Simulation summary

- WFeGe [F-43m]: r²SCAN volume 14.6 Å³ per atom
- ruthenium diboride [R-3m]: r²SCAN volume 8.9 Å³ per atom; vs expt.: RuB2 (Pmmn): volume 8.97 Å³/atom (diffraction)
- Sr2YGa2S6F [P-421m]: r2SCAN+rVV10 volume 25.0 Å³ per atom
- Rh3Sn2Bi [P6/mmm]: r²SCAN volume 19.9 Å³ per atom
- Ca6HfO8 [Fmmm]: HSE06 volume 14.1 Å³ per atom
- Zn2SeS [P-4m2]: r2SCAN+rVV10 volume 20.8 Å³ per atom
- chalcopyrite BeSnAs2 [I-42d]: r²SCAN volume 22.2 Å³ per atom
- KMo14Sb4 [P4/mmm]: r²SCAN volume 19.9 Å³ per atom
- barium aluminosilicate [P-3]: r²SCAN volume 14.6 Å³ per atom; vs expt.: BaAl2Si2O8 (P21/c): volume 14.31 Å³/atom (diffraction)
- Cd3N2 [Ia-3], no spin: r2SCAN+rVV10 volume 15.7 Å³ per atom
- NaGaSi2N4 [I-4]: HSE06 volume 10.6 Å³ per atom
- delafossite YCuO2 [R-3m]: r2SCAN+U volume 15.3 Å³ per atom
- Pt4Ga2AlGe [Pmn2_1]: OFR2 volume 16.0 Å³ per atom
- AlAs [Pbca]: r2SCAN+rVV10 volume 23.8 Å³ per atom; vs expt.: AlAs (F-43m): volume 22.67 Å³/atom (diffraction)
- YPt4Ge3 [P4/mmm]: PBEsol volume 17.5 Å³ per atom
- Li2H3IO6 [P2_1/m]: r2SCAN+rVV10 volume 9.0 Å³ per atom